First-principles data

compound	symmetry	case	experiment	method	remark	result
Ga4NiCo2Ir	R-3m, #166	-	-	vdW-DF-C09	-	calculated Eg 0.0 eV
LuLi2KSb2	P-3m1, #164	Na atom occupying a Li lattice site, 1 out of 18	-	rMS-RPBEl	doubtful: it includes the strain energy of another functional's geometry	substitutional energy 0.6 eV
MoTiNb2C4	I-4m2, #119	(100) surface plane, 4.4-Å-thick slab	-	HSE06	doubtful	E_vac − EF 3.3 eV
HfIn2	-	(001) film, about 13 Å thick, with Ga for the outermost In	-	r²SCAN	-	E_vac − EF 3.9 eV
SnZn2Ag2	P4/mbm, #127	Li atom occupying a Zn lattice site, 1 out of 12	-	HSE06	-	near-Fermi-level density of states (DOS, window half-width ≈ 0.4 eV) 0.249 states/eV per atom
dicalcium nitride hydride	Fd-3m, #227	neutral vacancy on the N sublattice, 32-atom supercell, elemental reference states	-	LDA	doubtful: it includes the strain energy of another functional's geometry	defect formation energy 3.6 eV
Rh5Y4Mg	P4/mmm, #123	-	-	vdW-DF2	-	near-Fermi-level density of states (DOS, window half-width ≈ 0.4 eV) 0.459 states/eV per atom
TiWHf2C4	R3m, #160	(11-20) surface plane, 4.7-Å-thick slab	-	PBEsol	-	E_vac − EF 3.9 eV
β-wolfram	-	-	volume 16.42 Å³/atom (diffraction)	EAM (force field)	-	V/N 15 Å3/atom
Na2Ti3O7-type lithium trititanate	-	In atom occupying a Ti lattice site (site 3 of 3), 1 out of 12	-	PBEsol	-	substitutional energy 7.2 eV
Nb3Si2	P4/mbm, #127	-	-	r²SCAN	-	near-Fermi-level density of states (DOS, window half-width ≈ 0.4 eV) 0.547 states/eV per atom
TiScMgS4	Imma, #74	neutral Sc antisite on the Mg site, 28-atom supercell, elemental reference states	-	PBEsol	-	defect formation energy -0.6 eV